First-principles data

[r²SCAN+rVV10] trigonal Pb3Te2Se (space group P-3m1, no. 164): average volume per atom = 32 Å3/atom
[r2SCAN] cubic cesium scandium thallium hydride Cs2ScTlH6 (space group Fm-3m, no. 225): average volume per atom = 20 Å3/atom
[r2SCAN] CsGaSe3 (space group P21/c): average volume per atom = 34 Å3/atom; vs measured: volume 32.34 Å³/atom (diffraction)
[r2SCAN] triclinic ReBaO3Cl3 (space group P1, no. 1): average volume per atom = 23 Å3/atom
[PBE] monoclinic strontium ruthenium oxide Sr2Ru3O10 (space group C2/m, no. 12), treated as non-magnetic: average volume per atom = 13 Å3/atom
[r²SCAN+rVV10] monoclinic aluminum ruthenium oxide AlRuO4 (space group P2_1/c, no. 14): average volume per atom = 10 Å3/atom
[r2SCAN] L21 SnCuNi2: average volume per atom = 13 Å3/atom; vs measured: volume 13.05 Å³/atom (diffraction)
[r2SCAN] tetragonal WKSbO6 (space group P4/nmm, no. 129): average volume per atom = 13 Å3/atom
[r2SCAN] hexagonal Sc2RuAl3 intermetallic (space group P6_3/mmc, no. 194): average volume per atom = 17 Å3/atom
[PBE] cubic cobalt scandium telluride CoScTe (space group F-43m, no. 216): average volume per atom = 19 Å3/atom
[r2SCAN] tetragonal cesium cobalt selenide CsCo2Se2 (space group I4/mmm, no. 139): average volume per atom = 23 Å3/atom
[r2SCAN] tetragonal TiMo2Sn intermetallic (space group P4_2/mmc, no. 131): average volume per atom = 17 Å3/atom